Formula & Space group & Case & experiment & Method & Remark & E$_{form}$ [eV per atom] \\
\hline
HfTl$_2$Cl$_4$Br$_2$ & C2/m, #12 & - & - & vdW-DF-C09 & - & -1.76 \\
Bi$_2$AuF$_{12}$ & P$\bar{1}$, #2 & - & - & SevenNet-0 (machine-learned potential) & doubtful: it includes the strain energy of another functional's geometry & -1.60 \\
IrCaO$_3$ & R$\bar{3}$, #148 & - & - & r²SCAN & - & -1.79 \\
NbTi$_8$ & I4/mmm, #139 & - & - & PET-OMAD-S (machine-learned potential) & doubtful: it relaxed to a cell whose proportions differ from the given one's by over 8% & 0.06 \\
Sn$_3$Si$_2$CGe$_4$ & C2, #5 & - & - & r²SCAN & - & 0.18 \\
In$_2$AgNi$_2$ & P3m1, #156 & - & - & HSE06 & doubtful: it includes the strain energy of another functional's geometry & -0.09 \\
HfTe & P4/nmm & - & - & LDA & - & -0.75 \\
InTiHfN & P$\bar{3}$m1, #164 & - & - & r²SCAN & - & -1.16 \\
Hg$_2$Cd$_3$S$_2$Te$_3$ & R3m, #160 & - & - & mBEEF & doubtful: it includes the strain energy of another functional's geometry & -0.43 \\
InAlPt$_6$ & Fm$\bar{3}$m, #225 & - & - & r2SCAN+D3(BJ) & - & -0.56 \\
HgCs$_2$Br & Cmcm, #63 & - & - & r2SCAN+SOC & doubtful: it includes the strain energy of another functional's geometry & -1.17 \\
Mg2Zn4Se4TeS & Cm & - & - & vdW-DF3-opt2 & - & -0.83 \\
CuCdGaS3 & Cm & - & - & r²SCAN & - & -0.74 \\
K2Ni4TeSe3 & Amm2 & - & - & PBEsol & - & -0.49 \\
Au$_3$ZnPt$_8$Ni$_8$Sc$_4$ & Fmm2, #42 & - & - & PBEsol & - & -0.58 \\
ZnSn4 & Ccce & - & - & r²SCAN & - & 0.18 \\
M'-type TaYO$_4$ & - & - & formation enthalpy = -2067 kJ/mol (M' monoclinic, powder, 298 K, oxide melt solution calorimetry with literature oxide enthalpies) & LDA & doubtful: it includes the strain energy of another functional's geometry & -3.64 \\
Ga$_4$Pt$_6$CaSr & P6/mmm, #191 & - & - & MS-PBEl & - & -0.91 \\
W$_8$Nb$_3$Ta$_5$ & Cmm2, #35 & - & - & r2SCAN+SOC & - & -0.05 \\
Ga$_4$Al$_2$AsP$_5$ & P1, #1 & - & - & PET-MAD-S 1.6+D3(BJ) (machine-learned potential) & - & -0.56 \\
MoTi$_3$N$_2$ & C2/m, #12 & - & - & PET-MAD-S 1.6 (machine-learned potential) & - & -1.23 \\
LaRuGe & P4/nmm & - & - & LDA & doubtful: it includes the strain energy of another functional's geometry & -0.67 \\
In$_2$ScY$_2$ & P4/mbm, #127 & - & - & MACE-MPA-0 (machine-learned potential) & - & -0.40 \\
BaSrIn$_4$P$_4$ (barium strontium indium phosphide) & P2/m & - & - & r2SCAN+D3(BJ) & doubtful: it includes the strain energy of another functional's geometry & -0.77 \\
BiHfCa$_2$O$_6$ & C2/m, #12 & - & - & optPBE-vdW & doubtful: it includes the strain energy of another functional's geometry & -2.78 \\
Sc$_3$BC$_3$ & P4/mmm, #123 & - & - & r²SCAN & - & -0.74 \\
Co$_3$Ru & P$\bar{6}$m2, #187 & - & - & PBEsol & - & 0.11 \\
NiCo$_3$Ti$_2$Si$_3$Ge & P1, #1 & - & - & PBEsol & - & -0.61 \\
ThCr2Si2-type Co$_2$RbSe$_2$ & - & - & - & PBEsol & doubtful: it relaxed to a cell whose proportions differ from the given one's by over 8% & -0.49 \\
GeSeTe & P21/m & sheet, 1 layer & - & MACE-MPA-0 (machine-learned potential) & doubtful: it includes the strain energy of another functional's geometry & -0.05 \\
In$_3$AlGa$_2$N$_6$ & P1, #1 & - & - & MACE-MPA-0+D3(BJ) (machine-learned potential) & - & -0.45 \\
NiAg8 & I4/mmm & - & - & LDA & doubtful: it includes the strain energy of another functional's geometry & 0.11 \\